Computed values

crystal	symmetry	case	observed	functional	remark	highest zone-center phonon [cm⁻¹]
tetragonal PtRhW6	P4/mmm	-	-	MACE-MPA-0 (machine-learned potential)	without LO-TO splitting	119
half-Heusler FeTaSb	-	-	-	r²SCAN+rVV10	without LO-TO splitting	278
rhombohedral ordered Sn0.5Si0.5O2	R-3m	-	-	rigid-ion Morse (force field)	without LO-TO splitting	1047
tetragonal NiO	P42/mmc	-	NiO (R-3m): highest zone-centre phonon 398.6 cm⁻¹ (295 K, infrared reflectivity)	DFT-r2SCAN	without LO-TO splitting	705
Ba2AgSb	Fm-3m	-0.5% biaxial strain in the (110) plane	-	DFT-PBE	without LO-TO splitting	90
tetragonal ThO2	I41/amd	-	ThO2 (Fm-3m): highest zone-centre phonon 465.7 cm⁻¹ (Raman)	DFT-PBEsol	without LO-TO splitting	502
rhombohedral HgCdSSe	R3m	at p = 2 GPa	-	DFT-PBEsol	without LO-TO splitting	262
norsethite MgBaC2O6	R-3m	+2.25% isotropic strain within the (10-10) plane	-	DFT-PBE	without LO-TO splitting	1415
trigonal Y2O3	P-3m1	keeping the La2O3 lattice	unstrained Y2O3 (Ia-3): highest zone-centre phonon 592 cm⁻¹ (powder, Raman)	DFT-PBEsol	without LO-TO splitting	419
MgS2	P63/mmc	-	-	revPBE+D4	without LO-TO splitting	521
Al2PAs	R3m	+0.75% uniaxial strain along [11-20]	-	DFT-PBE	without LO-TO splitting	407
rhombohedral ordered Sn0.25Si0.75C	R3m	-	-	SevenNet-0 (machine-learned potential)	without LO-TO splitting	866